Simulation summary

Crystal, Space group, System, Functional, Remark, Result, observed
tetragonal LaMgSi2, I41/amd, -, DFT-r2SCAN, -, net magnetic moment μ 0.00 μB/atom, -
trigonal YScAu2Ge2, P3m1, -, DFT-r2SCAN, -, net magnetic moment μ 0.00 μB/atom, -
orthorhombic CaPbO3, -, -, DFT-r2SCAN, -, net magnetic moment μ 0.00 μB/atom, -
monoclinic HoTaO4, P2/c, -, G₀W₀@r²SCAN, 4f levels left out, difference between the direct and fundamental band gaps (G0W0 from r2SCAN) 0.43 eV, -
V3H, C2/m, -, DFT-r2SCAN, -, cell volume per atom 10.6 Å³/atom, -
TeO2, P21/c, -, DFT-r2SCAN, -, formation enthalpy -1.05 eV atom⁻¹, TeO2 (P43212): formation enthalpy -322.7 kJ/mol (298.15 K)
HfCu2Be3, P6/mmm, -, DFT-r2SCAN, -, net magnetic moment μ 0.00 μB/atom, -
tetragonal Li4(CN2)S, P4/mmm, -, r²SCAN+rVV10, -, theoretical density 1.58 g/cc; energy relative to competing phases 26 meV per atom; cohesive energy per atom 4.38 eV atom⁻¹, -
tetragonal Cs2Ag2TiS4, P42/mcm, -, r²SCAN+rVV10, -, theoretical density 4.46 g/cc; energy relative to competing phases -53 meV per atom; cohesive energy per atom 3.99 eV atom⁻¹, -
TcP3, Pnma, -, Boltzmann equation in r²SCAN, -, BTE-calculated mean phonon thermal conductivity κph at 300 K using the r²SCAN functional 27.91 W/m-K, -
rhombohedral Sr3Ge2O3Te3, R3m, -, "at 0 K, r²SCAN+rVV10", -, largest clamped electro-optic coefficient 1.76 pm/V; maximum clamped electro-optic figure of merit n³r 23.8 pm/V; best-direction ratio of clamped n³r to the dielectric constant along the field 2.35 pm/V, -
HgSbS3, P-1, -, r²SCAN+rVV10, -, cell volume per atom 24.4 Å³/atom, -
tetragonal LaNi2P2, I4/mmm, treated as non-magnetic, DFT-r2SCAN, -, theoretical density 6.60 g/cc; cohesive energy per atom 5.06 eV atom⁻¹; DOS at the Fermi level 0.609 per eV per atom, -
CoTeCl, C2/m, -, "r²SCAN+rVV10, averaged at 300 K", -, average hole effective mass 3.40 m_0, -
rhombohedral RbK2TbCl6, R3, -, DFT-r2SCAN, -, optical dielectric constant 2.37; minimum optical phonon frequency at q = 0 32 1/cm; top of the phonon spectrum at Γ with the LO–TO correction applied 272 1/cm; mean infrared-active phonon frequency 96 1/cm, -
hexagonal Zr5ZnSn3, P63/mcm, -, "a learned potential, quasi-harmonic to first order, on a structure that the potential relaxed and DFT didn't", -, "αL (directional avg., 300 K, ML potential) 8.8 10⁻⁶/K; average linear CTE (300–1000 K, MLIP) 9.1 10⁻⁶/K; Grüneisen parameter γ at 300 K (MLIP) 1.65; αV KT (300 K, ML potential) 3.11 MPa/K; axial thermal expansivity along a at T = 300 K using a machine-learned force field 7.1 10⁻⁶/K; b-axis CTE at 300 K (ML potential) 7.1 10⁻⁶/K", -
monoclinic MgP4, P21/c, -, DFT-r2SCAN, -, optical dielectric constant 9.24, -
GeICl, P63mc, -, r²SCAN+rVV10, -, theoretical density 4.32 g/cc; energy relative to competing phases 55 meV per atom; cohesive energy per atom 2.86 eV atom⁻¹, -
hexagonal CaCuSi, P63/mmc, -, r²SCAN+rVV10, -, formation enthalpy -0.42 eV atom⁻¹, -
Ca3B2N4, R-3m, -, DFT-r2SCAN, -, formation enthalpy -1.35 eV atom⁻¹, "Ca3B2N4 (phase not stated): formation enthalpy -1062.1 kJ/mol, or -1.2231 eV/atom (298 K, oxide melt solution calorimetry)"
orthorhombic ordered RbCd0.5Zn0.5P, Pmm2, "gap: HSE06, wavelength: 589, thickness: 500", "r²SCAN with independent particles and HSE06's gap, where absorption reaches 1 per μm", "by direct transitions alone, 0.14 eV above the indirect gap", absorption onset (α = 1 μm⁻¹) 1.18 eV, -
AgHF2, P4/mmm, -, "r²SCAN+D4, averaged at 300 K", -, average hole effective mass 2.69 m_0, -
rhombohedral LuAuO2, R-3m, -, DFT-r2SCAN, -, largest principal effective mass of holes 2.39 m_0; vertical energy spacing from the valence band edge to the next band below 0.84 eV; minimum interband spacing to the next-higher band over near-edge electron states 2.86 eV; smallest energy separation to the next band among states near the valence band maximum 0.74 eV; energy separation between the CBM and the opposite-spin conduction band edge 0.00 eV; magnitude of the exchange splitting of the valence band edge 0.00 eV, -
Zr3SnO8, P2, -, DFT-r2SCAN, -, net magnetic moment μ 0.00 μB/atom, -